Computed values

Formula & Symmetry & System & Method & Remark & Calculated bandgap [eV] & experiment \\
\hline
PbAg2C2O6 & P-3 & - & HSE06 hybrid DFT & - & 4.3 & - \\
AgAlO2 & P63/mmc & +2.4% biaxial strain in the (11-20) plane & DFT (PBEsol) & - & 1.3 & unstrained AgAlO2 (Pna21): band gap = 2.8 eV (powder) \\
CoGa$_{3}$ & #136 & - & HSE06 hybrid DFT & - & 0.0 & band gap = 0 eV (tetragonal, a metal, no gap) \\
Cd$_{6}$S$_{3}$Se$_{2}$Te & #160 & - & r2SCAN meta-GGA & - & 0.3 & - \\
CsTaCl$_{3}$ & #194 & - & HSE06 hybrid DFT & - & 0.0 & - \\
calcium ferrite-type CaAl2O4 & Pnma & at 12 GPa & LC-ωPBE & - & 12.7 & - \\
SbInO$_{3}$ & #62 & - & GW (G₀W₀@r2SCAN) & - & 2.9 & - \\
MgAl$_{2}$GeO$_{6}$ & #164 & ε$_{biax}$ = -1.6% in the (0001) plane & QSGW & - & 4.5 & - \\
Pb2Hg2SSe3 & P3m1 & - & ωB97X & - & 4.9 & - \\
Ba3SrNi2Sb2O12 & P-4m2 & on the lattice of Ba3SrNi2Bi2O12 & HSE06 hybrid DFT & - & 0.0 & - \\
CaMgGe & #189 & +2.4% [0001] uniaxial strain & PBE0 & doubtful: the run may have ended in a false, metastable or unconverged electronic or spin state & 0.5 & - \\
TiPt$_{2}$S$_{2}$Se$_{4}$ & #156 & - & vdW-DF2 & - & 0.2 & - \\